We ran DFT-r2SCAN on Cs2CO3 (P21/c) and found that its magnetic moment is 0.00 μB per atom. When K2TiWN4 (I-4) (temperature: 300, bands: hse06, carriers: holes, doping: 19) is calculated with derived from HSE06 and from r2SCAN's bands fitted to HSE06's (with spin-orbit coupling), the computed band gap with spin-orbit coupling is 2.95 eV. When SnYLi₂ (Fm3̄m) is calculated with DFT-r2SCAN, the volume is 19.4 Å³ per atom. When TaVH3 (P4/nmm) (compare: mixture) is calculated with PBEsol against the same mixture, the energy in PBEsol above the mixture of its competing phases is 14 meV per atom. We ran DFT-PBEsol on Be₃ThLa₂Si₃ (P6₃/mcm) and found that its density is 5.94 g/cm³ and its states at Fermi level is 0.61 per eV per atom. When Tb₄CaSi₃O₁₃ (P6₃) is calculated with DFT-r2SCAN (remark: 4f moments left out), the magnetic moment is 0.00 μB per atom. When Sn₇HfBa₈O₂₄ (R3̄m) is calculated with DFT-r2SCAN, the hole mass in the heaviest direction is 2.43 mₑ, the holes' distance to the next band at their edge is 0.00 eV, the electrons' least distance to the next band, among the states near their edge is 0.87 eV, the holes' least distance to the next band, among the states near their edge is 0.00 eV, the distance from the electrons' edge to the other spin's is 0.00 eV and the distance from the holes' edge to the other spin's is 0.00 eV. We ran DFT-r2SCAN on Ga2Al3SiSb4 (C2) and found that its formation energy is -0.13 eV per atom. When Cu₂TlS₂ (I4/mmm) is calculated with DFT-r2SCAN, the least plasma energy over polarisations is 1.93 eV, the share of sunlight that a flat surface absorbs is 64 % and the ratio of the second-greatest to the greatest of the three principal plasma energies is 1. We ran DFT-PBEsol on Ga₃MgLa₃Si₂O₁₄ (P321) and found that its volume is 12.7 Å³ per atom. We ran G0W0@r2SCAN on NbRb₃O₄ (Pmn2₁) and found that its least direct gap by G0W0 from r2SCAN is 5.91 eV and its excess of the least direct gap over the band gap by G0W0 from r2SCAN is 0.05 eV. We ran r2SCAN+rVV10 on Hf₂CSb₂ (P3̄m1) and found that its spin polarisation of the current, negative for the minority spin is 0.0 %, its root-mean-square Fermi velocity is 9.43 10⁵ m/s, its lowest plasma frequency of any direction is 1.06 eV, its resistivity times mean free path is 16.5 10⁻¹⁶ Ω m², its resistivity times mean free path, along the best axis is 11.3 10⁻¹⁶ Ω m² and its resistivity times mean free path, along the worst axis is 242.5 10⁻¹⁶ Ω m². When zirconium monohydride (P4/nmm) is calculated with DFT-r2SCAN, the volume is 13.2 Å³ per atom. Experimentally, ZrH (P42/mmc) has a volume of 13.01 Å³/atom (diffraction). When ordered KBr₀.₅Cl₂.₅ (R3̄m) is calculated with DD-r2SCANH with spin-orbit coupling, the computed band gap is 4.71 eV. We ran anisotropic Eliashberg theory in PBEsol on HgTi₂C (P6₃/mmc) and found that its superconducting temperature by anisotropic Eliashberg theory is 0.0 K. When calcium-intercalated graphite (CaC₆) is calculated with DFT-PBEsol, the coherence length without defects is 59 nm, the product of λ and the phonons' mean square energy is 4109 meV², the spread of the superconducting gap over the Fermi surface is 64 %, the London penetration depth without defects is 44 nm and the logarithmic mean energy of the phonons that couple is 29.4 meV.